- triclinic C18H12Br4 [P-1, triclinic], under 8 GPa: MACE-MPA-0+D3(BJ) (machine-learned potential) (remark: doubtful: it relaxed to a cell whose proportions differ from the given one's by over 8%) mean atomic volume 10.2 Å³/atom
- orthorhombic ordered Al0.5Ga0.5B2 [Fmm2, orthorhombic]: DFT (r2SCAN) mean atomic volume 9.0 Å³/atom
- KAg3HgC6N6 [P312]: SevenNet-0 (machine-learned potential) mean atomic volume 21.8 Å³/atom
- TiSn3O8 [Immm]: DFT (r2SCAN) mean atomic volume 11.7 Å³/atom
- orthorhombic CrMn6Ti5 [Immm, orthorhombic], uniaxially strained by -3% along [010]: MACE-MPA-0 (machine-learned potential) mean atomic volume 12.7 Å³/atom
- tetragonal Pr2SiZn [P4/mmm, tetragonal]: hybrid DFT (HSE06) mean atomic volume 24.3 Å³/atom
- monoclinic C2Nb2Ta [C2/c, monoclinic]: DFT (PBEsol) mean atomic volume 12.8 Å³/atom
- orthorhombic Al4Cu2MoNb [C222, orthorhombic]: DFT (r2SCAN) mean atomic volume 14.6 Å³/atom
- orthorhombic Ge3Ti [Cmcm, orthorhombic]: r²SCAN+SOC mean atomic volume 16.8 Å³/atom
- Hf3Pt2NiAl3 [P-62m], +0.8% uniaxial strain along [0001]: DFT (PBEsol) mean atomic volume 16.6 Å³/atom
- monoclinic Cd2PbSe3 [C2/c, monoclinic]: PET-OMAD-S (machine-learned potential) mean atomic volume 24.2 Å³/atom
- rhombohedral CoMn3V2 [R-3m, rhombohedral]: DFT (r2SCAN) mean atomic volume 11.4 Å³/atom
- SrSnO3 [Imma], -1% biaxial strain in the (100) plane: DFT (r2SCAN) mean atomic volume 13.2 Å³/atom [experimental value: unstrained SrSnO3 (Pnma): volume 13.13 Å³/atom (diffraction)]
- triclinic Cr10ReW [P-1, triclinic], (001) in-plane biaxial strain of +1%: DFT (r2SCAN) mean atomic volume 12.2 Å³/atom
- A15 SnV3 [Pm-3n, cubic], (111) in-plane biaxial strain of -1.5%: HSE12s mean atomic volume 14.7 Å³/atom [experimental value: unstrained SnV3 (Pm-3n): volume 15.23 Å³/atom (diffraction)]
- beta-silver bismuth selenide, under 3 GPa: DFT (PBEsol) mean atomic volume 22.8 Å³/atom [experimental value: AgBiSe2 (R-3m) at ambient pressure: volume 24.77 Å³/atom (diffraction)]